First-principles data

Calculations on PtCo in Pm3̄m with PBE yield a magnetic moment of 1.16 μB per atom. Experiment gives PtCo (P4/mmm) a net moment of 1.2 μB/atom. Calculations on SnGeSi₂O₈ in Pm with TPSS yield a calculated direct gap E_g,dir of 2.505 eV. With PBE, we obtain for Fe4Co in Fmmm (+2% uniaxial strain along [010], other dimensions held) a density of states N(E) averaged over approximately E_F ± 0.2 eV of 0.774 states/eV per atom, a spin polarisation near the Fermi level of -5.83 %, a largest on-site spin moment of 2.542 Bohr magnetons, a strain energy per atom of 3.561 meV atom⁻¹ and a uniaxial stress σ (positive in tension) of 5.378 GPa. Calculations on ZrO₂ (zirconium dioxide) in Pca2₁ with rigid-ion Morse (force field) yield a V/N of 11.4 A^3/atom. When it is measured, the volume is 11.28 Å³/atom (diffraction). With WC, we obtain for Hf₂S (dihafnium sulfide) in P6₃/mmc ((112̄0)-plane biaxial strain: +1%) a calculated band gap E_g of 0.00 eV. Calculations on Zr₂NbInH₆ in Amm2 (at 1.5 gigapascals) with rVV10 yield a V/N of 11.1 A^3/atom. With CHGNet 0.3.0+D3(BJ) (machine-learned potential), we obtain for HfSnS4 in P-3m1 (at 2 GPa) a V/N of 20.8 A^3/atom. Calculations on Zr₃Si₃N₈ in P6̄ with PBE yield a V/N of 13.9 A^3/atom. Calculations on CoVSi in Amm2 ((001)-plane biaxial strain: +1.5%) with PBEsol yield a V/N of 11.7 A^3/atom. When unstrained CoVSi (Pnma) is measured, the volume is 12.23 Å³/atom (293 K, diffraction). With SevenNet-0 (machine-learned potential), we obtain for LuScO₃ in P3m1 ((0001)-plane biaxial strain: +1.2%) a strain energy per atom of 2.850 meV atom⁻¹ and an average of the two in-plane principal stresses (tension taken as positive) of 3.142 GPa. With PBEsol, we obtain for bixbyite In2O3 in Ia-3 (-1% biaxial strain in the (001) plane) (remark: doubtful) a direction-averaged hole mass m_h (harmonic mean) of 7.345 m₀. Calculations on AlTlNa₂Cl₆ in P4/mmm with PBEsol yield a formation energy per atom of -1.22 eV atom⁻¹. Calculations on β-silver bismuth selenide with HSE03 yield a calculated band gap E_g of 0.50 eV. Experiment gives AgBiSe2 (P-3m1) a band gap of 0.6 eV (at an unstated temperature). With HSE06, we obtain for ScAlN2 in P3m1 (on the lattice of GaAlN2) a calculated direct gap E_g,dir of 3.765 eV. Calculations on rhombohedral BiFeO3 in R3c (-2.25% biaxial strain in the (0001) plane, other dimensions held) with PBE yield a mean nearest-neighbor separation of 2.015 Å, a shortest bond length from Fe to its first coordination sphere of 1.937 Å and a maximum first-shell Fe–neighbour separation r_max of 2.115 Å. Calculations on TiSnPb₂O₆ in R3m with B3LYP yield a calculated direct gap E_g,dir of 4.236 eV. Calculations on Ge₂VAsS₅ in P3m1 with rVV10 yield a formation energy per atom of -0.46 eV atom⁻¹. Calculations on Mn₂Cs₆O₅ in P4₂/mnm with PBE+U yield a formation energy per atom of -1.47 eV atom⁻¹. With LDA, we obtain for Al₂CuAg in P4mm (same cell size and shape as AgCuIn₂) a density of states N(E) averaged over approximately E_F ± 0.2 eV of 0.425 states/eV per atom. Calculations on a sheet of Hf2ZrS6 (+1% biaxial strain in its plane) with rev-vdW-DF2 yield an electron affinity (EA) of 5.35 eV. With PBE, we obtain for Cu₃Ge (copper germanide) in Pmmn (same cell size and shape as Cu₃Sn) a density of states N(E) averaged over approximately E_F ± 0.2 eV of 0.319 states/eV per atom. Calculations on layered perovskite potassium tetrafluoromanganate(II) (-0.75% [110] uniaxial strain) with PBEsol yield a largest on-site spin moment of 4.376 Bohr magnetons, a strain energy per atom of 0.177 meV atom⁻¹ and a uniaxial stress σ (positive in tension) of -0.324 GPa. In the lab, unstrained K2MnF4 (tetragonal, I4/mmm) shows an ordered moment of 4.5 μB (for Mn, neutron diffraction). With PBEsol, we obtain for orthorhombic SRO (sheared by +4.5% between the [010] and [001] axes) a mean nearest-neighbor separation of 2.080 Å, a shortest bond length from Ru to its first coordination sphere of 1.981 Å and a maximum first-shell Ru–neighbour separation r_max of 1.990 Å. With PBE+D3, we obtain for 2H-tin disulfide ((0001)-plane biaxial strain: -0.8%) a calculated band gap E_g of 1.44 eV. Experimentally, unstrained SnS2 (CdI2 type, P-3m1) has a band gap of 2.22 eV (single crystal, 300 K, indirect, allowed transitions, optical absorption).